First-principles data

## CaAs₂P in P-1
r2SCAN results
density: 4.09 g/cm³
cohesive energy: 3.50 eV/atom
states at Fermi level: 0.006 per eV per atom

## BiO₂ in C2/c, nonmagnetic calculation
HSE06 results
volume: 14.9 Å³/atom
measured: BiO2 (C2/c): volume 13.98 Å³/atom (diffraction)

## Na3GdI3Br3 in Cm
r²SCAN+rVV10 results
density: 4.14 g/cm³
energy above competing phases: 25 meV/atom
cohesive energy: 3.35 eV/atom

## Sn₈Zn₇CuAs₁₆(105) surface in I-4
r2SCAN results
surface energy: 0.75 J/m2

## Al₂SbP in I-42d
HSE06+D3 results
volume: 23.6 Å³/atom

## SnTi₂CaO₆ in Amm2
r2SCAN results
flatness of the equilibrium shape: 1.03
mean surface energy of the equilibrium shape: 1.05 J/m²

## anti-Th3P4-type Y₄Sb₃(321) surface
r2SCAN results
surface energy: 1.01 J/m2

## Be₁₆Te₇SeS₈ in I-4
r²SCANh results
calculated band gap: 3.16 eV